Computed values

Calculations on TiCrI6 in R3 with rVV10 yield a V/N of 34.9 Å3/atom.

Calculations on YPdC2 in Amm2 with GGA-PBE yield a V/N of 13.8 Å3/atom.

Calculations on Ni3Cu3Sn2 in Pm with GGA-PBE yield a V/N of 13.7 Å3/atom.

Calculations on RuCo2Ni2Si10 in R3m (at 3 GPa) with GFN1-xTB (tight binding) yield a V/N of 14.4 Å3/atom.

Calculations on GaBNAs in P3m1 (at 1.5 GPa) with rev-vdW-DF2 yield a V/N of 13.7 Å3/atom.

With GGA-PBEsol, we obtain for NbW2Si6 in C222 (+1% uniaxial strain along [100]) a V/N of 13.7 Å3/atom.

With PET-OMAD-S+D3(BJ) (machine-learned potential), we obtain for ScGaAs2 in P3m1 a V/N of 24.3 Å3/atom.

Calculations on Zr3TiO8 in Amm2 with GGA-PBEsol yield a V/N of 10.8 Å3/atom.

With rSCAN, we obtain for bct tin in I4/mmm a V/N of 27.2 Å3/atom. Experiment gives Sn (I4/mmm) a volume of 29.51 Å³/atom (diffraction).

Calculations on Co2Ni2SiGe in P-6m2 with GGA-PBEsol yield a V/N of 10.8 Å3/atom.

With PBE+D3(BJ), we obtain for Janus SnSSe in P3m1 (at 3 GPa) a V/N of 22.3 Å3/atom.

Calculations on Ba2SnTiO6 in P4/mmm (+1% biaxial strain in the (110) plane) with rigid-ion Morse (force field) yield a V/N of 13.6 Å3/atom.

Calculations on Fe2CoPtB4 in Pm with MACE-MPA-0 (machine-learned potential) yield a V/N of 8.6 Å3/atom.

With GGA-PBE, we obtain for CaB6 (calcium hexaboride) in Pm-3m a V/N of 10.2 Å3/atom. As measured, it has a volume of 10.17 Å³/atom (diffraction).

Calculations on C in Fd-3m (at 3 GPa) with PET-MAD-S 1.6 (machine-learned potential) yield a V/N of 5.6 Å3/atom. In experiments on C (Fd-3m) at ambient pressure, the volume is 5.67 Å³/atom (293 K, diffraction).

With GGA-PBE, we obtain for CdMnTi2O6 in R3 a V/N of 11.5 Å3/atom.